Simulation summary

L12 Pt3Ga / DFT-PBEsol / mean atomic volume: 14.7 Å3/atom [observed: Pt3Ga (P4/mbm): volume 14.76 Å³/atom (diffraction)]
Ba3SrTa2O9 (P-3m1), biaxially strained by +2% in the (11-20) plane / DFT-PBEsol / relative change in the (11-20) interplanar spacing: -1.306 %
CaH2O2, atomically thin sheet / DFT-PBEsol / thickness excluding van der Waals radii: 4.191 Å / length of lattice vector a: 3.582 Å / average nearest-neighbor distance at the 6-coordinate Ca site: 2.354 Å
Zr4NbN5 (R-3m) / rev-vdW-DF2 / mean atomic volume: 11.9 Å3/atom
Pb2TiSnO6 (I4/m) / DFT-PBE / mean atomic volume: 13.1 Å3/atom
rock-salt magnesium telluride, initially in the B1 phase / PBE+D3(BJ) / length of lattice vector a: 5.878 Å / density: 4.969 g cm⁻³ / mean nearest-neighbor separation: 2.939 Å / shortest interatomic distance involving Mg: 2.939 Å [observed: MgTe (wurtzite, P63mc): density 3.85 g/cm³]
SrCaHf2O6 (P4/mmm) / SevenNet-0 (machine-learned potential) / compression modulus: 167 GPa
MnRuAs (P-62m), biaxially strained by -1% in the (0001) plane / MACE-MPA-0 (machine-learned potential) / energy difference ΔE with respect to the unstrained lattice: 2.064 meV per atom / mean in-plane stress (negative in compression): -2.286 GPa
GaAlBN3 (Amm2) / DFT (LDA) / conduction-band effective mass: 0.36 mₑ
zinc-blende gallium nitride / DFT-PBEsol / ⟨ε∞⟩: 5.963 [observed: electronic permittivity 5.35 (zinc blende, single crystal, 300 K)]
Mg2ScGa3O8 (Cm), -0.75% biaxial strain in the (001) plane / DFT-PBE (remark: doubtful) / hole effective mass (harmonic mean over directions): 1.937 mₑ
YAlO3 (Cm) / DFT-PBEsol / ΔEf: -3.19 eV/atom [observed: YAlO3 (perovskite, Pnma): formation enthalpy -1813.4 kJ/mol (298 K)]